Calculated properties

Compound & Space group & Case & Theory & Remark & Result & lab value \\
\hline
GaScN2 & P3m1 & on the lattice of GaAlN2 & r²SCAN & without LO-TO splitting & highest zone-center phonon 781 cm⁻¹ & - \\
ZrVN$_2$ (zirconium vanadium nitride) & P4/mmm & - & LDA & - & magnetic moment 0.17 μB per atom & - \\
Pb8Se7Te & C2/m & - & rev-vdW-DF2 & doubtful: it includes the strain energy of another functional's geometry & formation energy -0.56 eV per atom & - \\
Bi4O4SeTe & C2/m & -1.5% uniaxial strain along [001] & GGA-PBE & - & volume 19.9 Å³ per atom & - \\
SiGe$_5$N$_8$ & Pm & +1.5% biaxial strain in the (001) plane & SevenNet-l3i5 (machine-learned potential) & - & energy relative to the unstrained cell 5.337 meV/atom; mean in-plane stress, positive in tension 4.616 GPa & - \\
MnCl$_2$ (manganese chloride) & C2/m & +4.5% shear strain between [010] and [100] & LDA & doubtful & electron effective mass 1.84 electron masses & - \\
hcp Ni & - & - & GGA-PBE & doubtful & density of states at the Fermi level 2.275 states/eV per atom & - \\
tetragonal ZrO$_2$ & - & +1% uniaxial strain along [001] & PET-MAD-S 1.6 (machine-learned potential) & - & volume 11.4 Å³ per atom & unstrained ZrO2 (P42/nmc): volume = 11.16 Å³/atom (diffraction) \\
ScS (scandium sulfide) & Fm$\bar{3}$m & on the lattice of SmS & r²SCAN+rVV10 & - & density of states within about 0.2 eV of the Fermi level 0.787 states/eV per atom; mean Fermi velocity 5.299 10⁵ m/s & - \\
Pb2AsI & Amm2 & - & rev-vdW-DF2 & - & volume 33.0 Å³ per atom & - \\
Na$_4$RuIrO$_6$ (sodium ruthenium iridium oxide) & C2 & at 4 GPa & GGA-PBEsol & - & volume 10.8 Å³ per atom & - \\
Ga$_7$As$_3$Sb$_4$ & Cm & on the lattice of In7As3Sb4 & r²SCAN & - & mean distance to the nearest neighbour 2.688 Å; mean distance from the Ga site to its 4 nearest neighbours 2.757 Å & - \\